First-principles data

Formula  Space group  System  Theory  Result  measured
NiAs-type TiSe  P63/mmc  -  r2SCAN+SOC  N(E) within ~0.4 eV of EF 0.671 states/eV per atom  -
Hf6Al2N  Fm-3m  (111) surface, 20.1 Å film  HSE06  N(E) within ~0.2 eV of EF 0.660 states/eV per atom  -
PtSn4  Ccce  -  WC  calculated band gap 0.00 eV  band gap = 0 eV (orthorhombic PtSn4 type, metallic, no gap)
CoAl3  P42/mnm  (100) surface, slab thickness = 15.5 Å  PBEsol  surface energy 2.12 J/m²  -